Formula & Symmetry & Case & Theory & Remark & Result & observed \\
\hline
Sb2SSeTe & R3m & sheet, 2 layers & PBE+D2 & doubtful & E_vac − E_CBM 5.52 eV & - \\
MgO (001) & - & 17.0 Å film & HSE06@PBE & - & ionization energy 6.53 eV & MgO (Fm-3m): ionisation energy 9.1 eV (UPS) \\
Sm2O2Te (101) & I4/mmm, #139 & 3.8 Å film & GGA-PBEsol & - & mean NN distance 2.354 Å; slab thickness between the outermost nuclei 2.039 Å; minimum distance between any two atoms 2.167 Å & - \\
InGa2Al2P5 & Cm & - & WC & - & direction-averaged hole mass mh (harmonic mean) 0.257 m₀ & - \\
VW2N3 & P-6m2, #187 & neutral W(V), 24-atom cell, from the pure elements & GGA-PBE & doubtful: it includes the strain energy of another functional's geometry & energy of formation 2.47 eV & - \\
C (001) & Ia-3, #206 & 6.7 Å film, hydrogen-capped & GGA-PBEsol & - & ionization energy 3.59 eV & - \\
RbZnCl3 & P63/mmc, #194 & - & GGA-PBEsol & - & crystal density 3.400 g/cm³; mean NN distance 2.654 Å; unit-cell parameter a 6.964 Å; c 5.982 Å; average distance from Zn to its 6 nearest neighbors 2.447 Å & - \\
PdNiB & Pmn21 & - & GGA-PBE & - & calculated energy gap 0.00 eV & - \\
CsI (001) & Fm-3m, #225 & 3.8 Å film & GGA-PBE & - & E_vac − E_CBM 1.47 eV & CsI (Pm-3m): electron affinity 0.1 eV \\
MoReS4 & Cm, #8 & sheet, 2 layers & r2SCAN+rVV10 & - & work function Φ 4.56 eV & - \\
CaSiGe & R3m & (11-20) surface, 7.8 Å film & r²SCAN & - & density of electronic states g(E) within roughly 0.2 eV on either side of the Fermi level 0.367 states/eV per atom & - \\
Sc5AlN6 & P31m, #157 & - & GGA-PBEsol & - & ΔEf -1.82 eV per atom & - \\
alpha-cristobalite-like CO2 (001) & P41212, #92 & 5.6 Å film & GGA-PBE & doubtful: it includes the strain energy of another functional's geometry & surface energy γ -0.42 J/m^2 & - \\
NbWS4 & Cm, #8 & sheet, 2 layers & r2SCAN+D3(BJ) & - & calculated energy gap 0.00 eV & - \\
Bi2Te3 & R-3m, #166 & - & DFT-LDA & - & ΔEf -0.20 eV per atom & formation enthalpy -77.4 kJ/mol (298 K) \\
ZnSe (110) & - & 8.0 Å film & GGA-PBE & - & E_vac − E_CBM 3.68 eV & electron affinity 4.12 eV ((110) face, photoemission ionisation energy minus band gap) \\
alpha-cristobalite SiO2 & P41212, #92 & - & DFT-LDA & doubtful: it includes the strain energy of another functional's geometry & ΔEf -3.14 eV per atom & formation enthalpy -908.3 kJ/mol (298 K) \\
BaSeS & Cc, #9 & - & GGA-PBE & - & ΔEf -1.40 eV per atom & - \\
V3Ga (010) & Cmmm, #65 & 6.2 Å film & PW91 & - & calculated energy gap 0.00 eV & bulk V3Ga (phase not stated): band gap 0 eV (a metal, no gap) \\
Si2GeO6 & C2, #5 & - & rSCAN & doubtful: it includes the strain energy of another functional's geometry & mixing enthalpy with respect to P3221 SiO2 and P3221 GeO2 10.21 meV atom⁻¹ & - \\
ZrPtGe2 & Pmn21 & neutral Pt vacancy, 32-atom cell, from the pure elements & r²SCAN & doubtful: it includes the strain energy of another functional's geometry & energy of formation 1.55 eV & - \\
YLuCl6 & - & S substituting for Cl in a sheet, 1 in 24 & RPBE & - & E_vac − E_CBM 6.22 eV & - \\
ordered CdS0.5Se0.5 & P3m1, #156 & neutral V(Cd) (next to 3 S and 1 Se), 36-atom cell, from the pure elements & GGA-PBE & doubtful: it includes the strain energy of another functional's geometry & energy of formation 3.35 eV & - \\
Si2CO6 & C2 & neutral H interstitial, 36-atom cell & GGA-PBE & - & total spin magnetic moment of the cell 1 Bohr magnetons; maximum atom-resolved spin moment 0.557 Bohr magnetons & - \\